DFT results

Within GGA-PBEsol, YRhCoP₂ [I4̄m2, no. 119] (remark: not the ground state) is found to have a bulk modulus of 164 GPa. W₂MoRu [Fm3̄m, no. 225] was studied in HSE06 hybrid DFT, where its formation enthalpy equals 0.19 eV per atom. Within HSE06 hybrid DFT, Ag2CuAl [Pmmm] is found to have a computed band-gap energy of 0.00 eV. In₄P₂BiSb [P3m1, no. 156] was studied in PET-OMat-S (machine-learned potential), where its bulk modulus equals 41 GPa. ordered Mg₀.₈Hg₀.₂Se₀.₂Te₀.₈ [I4̄, no. 82] was studied in r2SCAN meta-GGA, where its average electron effective mass equals 0.21 m₀. Within HSE06 hybrid DFT, Ge2BiAsTe5 [Cm] is found to have a volume of 31.6 Å^3/atom. Ca₂PtPd [Fm3̄m, no. 225] was studied in r2SCAN meta-GGA, where its cell length a equals 6.954 Å, its ρ equals 7.539 g/cm^3 and its average nearest-neighbour interatomic distance equals 3.011 Å. Sr2ScWS3O3 [Cm] was studied in GGA-PBEsol (remark: without LO-TO splitting), where its ω_max(Γ) equals 741 cm⁻¹. Within r2SCAN meta-GGA, NiPd₅GeSi₂ [Amm2, no. 38] is found to have a computed band-gap energy of 0.00 eV. CaYC₄ [Cmmm, no. 65] (+3% [001] uniaxial strain, lateral dimensions fixed) was studied in PET-MAD-S 1.6 (machine-learned potential) (remark: without LO-TO splitting), where its ω_max(Γ) equals 1840 cm⁻¹. Within PET-MAD-S 1.6 (machine-learned potential), C₃Ge₂Si [Imm2, no. 44] is found to have a volume of 11.7 Å^3/atom. Within rVV10, Nb₂SnSSe₅ [P3m1, no. 156] is found to have a computed band-gap energy of 0.00 eV. Within HSE06 hybrid DFT, ordered Zn₀.₅Cd₀.₅Se [P4/mmm, no. 123] is found to have a DOS within ~0.2 eV of EF of 0.197 states/eV per atom and an average vF of 3.188 10⁵ m/s. ordered In₀.₂Al₀.₈Sb [Imm2, no. 44] ((001) biaxial strain, ε = +3%) was studied in GGA-PBEsol (remark: without LO-TO splitting), where its ω_max(Γ) equals 300 cm⁻¹. Within r2SCAN meta-GGA, MgZn3S2Se2 [R3m] is found to have a lowest Γ-point phonon frequency excluding acoustic modes (imaginary reported as negative) of 44.49 cm⁻¹. Within r²SCAN+SOC, CoBiS [Pmn2₁, no. 31] is found to have a volume of 18.3 Å^3/atom. alpha-titanium [P6₃/mmc, no. 194] was studied in GGA-PBEsol, where its DOS within ~0.2 eV of EF equals 1.129 states/eV per atom and its average vF equals 2.692 10⁵ m/s. SrPdZn2In [Imm2] was studied in r2SCAN meta-GGA, where its formation enthalpy equals -0.45 eV per atom. Within GGA-PBEsol, ordered Sr₀.₂₅Ba₀.₇₅S [P4/mmm, no. 123] is found to have a static dielectric constant κ of 14.5. Ta₂CoAl₃ [R3̄m, no. 166] was studied in EAM (force field) (remark: doubtful: it relaxed to a cell whose proportions differ from the given one's by over 8%), where its modulus of rigidity (Hill average) equals 36.53 GPa, its Hill Young's modulus EH equals 99.96 GPa, its C11 equals 169.3 GPa, its C12 equals 99.46 GPa, its C13 equals 100.8 GPa and its C33 equals 201.1 GPa. Sr₃ZrAl₂O₉ [P3̄m1, no. 164] was studied in MS-B86bl, where its formation enthalpy equals -2.73 eV per atom. Within PET-OMAD-S (machine-learned potential), Cu2ZnSiSe2Te2 [Fmm2] is found to have a lowest Γ-point phonon frequency excluding acoustic modes (imaginary reported as negative) of 53.68 cm⁻¹. Within optB88-vdW, Ca6ZrS8 [Fm-3m] is found to have a formation enthalpy of -2.30 eV per atom. LaYAuGe [Amm2, no. 38] (keeping the LaYRhGe lattice) was studied in optB86b-vdW, where its computed band-gap energy equals 0.00 eV. gallium monoselenide (GaSe) [C2/m, no. 12] was studied in r²SCAN+rVV10, where its volume equals 24.7 Å^3/atom. When GaSe (P63/mmc) is measured, the volume is 24.13 Å³/atom (diffraction). Within GGA-PBEsol, monoclinic CaGe₂O₅ is found to have a static dielectric constant κ of 12.3. When CaGe2O5 (phase not stated) is measured, the static permittivity is 10.9 (ceramic, at 10 GHz). CoPt₄Ni [P4/mmm, no. 123] was studied in GGA-PBEsol, where its net magnetic moment μ equals 0.67 Bohr magnetons per atom. Within rVV10, InSiS₃ [P3̄1m, no. 162] is found to have a lowest Γ-point phonon frequency excluding acoustic modes (imaginary reported as negative) of 47.53 cm⁻¹. LaYInCd [F4̄3m, no. 216] was studied in GGA-PBEsol, where its C44 equals 44.32 GPa, its Hill-averaged Poisson ratio equals 0.303, its vL (polycrystal) equals 3.688 km s⁻¹, its S-wave velocity of the polycrystalline material equals 1.961 km s⁻¹ and its Debye temperature from elastic constants equals 216.4 K. TiWCrC₃ [P3m1, no. 156] (keeping the TiWTaC₃ lattice) was studied in r²SCAN+rVV10, where its net magnetic moment μ equals 0.39 Bohr magnetons per atom. Within PET-OMat-S (machine-learned potential), Nb₂TiSiC₄ [P3m1, no. 156] (+1.5% [11̄00]/[0001] shear strain) is found to have an E_strained − E_unstrained of 0.497 meV per atom and a shear stress τ of 0.769 GPa. Within r2SCAN meta-GGA, CaLaZn [I4mm] is found to have a bulk resistivity × MFP, basal plane of 16.86 10⁻¹⁶ Ω m² and a ρ × λ parallel to the c axis of 73.41 10⁻¹⁶ Ω m².